rMS-RPBEl predicts that cubic Cs3TeO4F (space group P-43m) (+3% biaxial strain parallel to (111)) has an atomic volume of 30.8 Å³/atom.
vdW-DF2 gives rhombohedral Zn4S3Te (space group R3m) an enthalpy of formation of -0.80 eV per atom.
LAK gives Sc3RuAg2 (space group P4/mmm) (+2% uniaxial strain along [001]) an atomic volume of 20.0 Å³/atom.
In the lab, unstrained TaS2 (2H, P63/mmc) shows a highest zone-centre phonon of 404 cm⁻¹ (single crystal, 300 K, Raman spectroscopy). HSE06+D3(BJ) predicts that 3R-tantalum disulfide (under uniaxial strain of -2% in the [0001] direction) (remark: without LO-TO splitting) has a highest optical phonon frequency at Γ of 427 cm^-1.
r2SCANh predicts that tetragonal CdZnGe2As4 (space group I-4) has a calculated band gap of 0.84 eV.
M06-2X gives monoclinic ScAg3As2O8 (space group C2/m) (external pressure of 8 GPa) a calculated band gap of 6.18 eV.
HSE06 predicts that rhombohedral GaAl4PSb4 (space group R3m) has a calculated band gap of 0.80 eV.
When CaH2 (orthorhombic, Pnma) is measured, the density is 1.9 g/cm³ (calculated from unit cell). r2SCAN gives Ni2In-type calcium hydride (space group P6_3/mmc) (input structure: Cmcm, No. 63) a ρ of 2.090 g/cm^3, a mean nearest-neighbour distance of 2.322 Å, a length of lattice vector a of 3.806 Å, a lattice parameter c of 5.333 Å and a min. NN distance for Ca of 2.197 Å.
SCAN predicts that orthorhombic Fe3CoB2 (space group Fmm2) has a net spin moment of 1.38 μB/atom.
PET-MAD-S 1.6 (machine-learned potential) predicts that monoclinic ScAlB2N4 (space group Pm) has an atomic volume of 8.9 Å³/atom.
PBEsol gives hexagonal Cu3P (copper(I) phosphide) (space group P6_3/mmc) a softest optical mode frequency at q = 0 (negative if unstable) of -37.40 cm^-1.
LDA predicts that NbGeSe (space group P4/nmm) (remark: doubtful: the cells may differ in a second way, such as a distortion that only some of them made, so their differences needn't come from the stated change) has a density of states within about 0.4 eV of the Fermi energy of 0.508 states/eV per atom.
PET-OMat-S+D3(BJ) (machine-learned potential) gives rhombohedral In3Ga4Sb7 (space group R3m) a B_0 of 43 GPa.
HSE12s predicts that tetragonal SrGaN (space group P4/nmm) has an atomic volume of 18.6 Å³/atom.
r2SCAN+D3(BJ)+SOC gives weberite-type La3TaO7 (space group Cmcm) (-1% uniaxial strain along [100]) an atomic volume of 14.8 Å³/atom.
r2SCAN gives hexagonal AgHfZn4 (space group P6/mmm) (in the MgHfZn4 lattice) a mean nearest-neighbour distance of 2.632 Å and an average distance from the Ag site to its 14 nearest neighbors of 2.965 Å.
r2SCAN gives cubic Pd2AgZn (space group Fm-3m) (external pressure of 16 GPa) (remark: without LO-TO splitting) a highest optical phonon frequency at Γ of 235 cm^-1.
PBEsol gives orthorhombic ZnHg4SSe4 (space group Imm2) an atomic volume of 26.7 Å³/atom.
HSE06 predicts that trigonal SnSi3 (space group P3m1) (in the GeSi3 lattice) has a density of states within about 0.4 eV of the Fermi energy of 0.067 states/eV per atom.
LDA gives orthorhombic LuZnAl (space group Imma) an atomic volume of 17.5 Å³/atom.
HSE06 predicts that CsRbK2Au2Sb2 (space group Pm) has a calculated band gap of 1.59 eV.
SCAN+rVV10 gives monoclinic CsRbLiSb (space group P2_1/m) an electron band mass of 0.21 m₀.
HSE06 gives tetragonal PdCuGa2 (space group P4/mmm) (remark: doubtful: it includes the strain energy of another functional's geometry) an enthalpy of formation of -0.40 eV per atom.
AM05+U predicts that monoclinic Cu2Ga2Se3S (space group C2) has an atomic volume of 20.8 Å³/atom.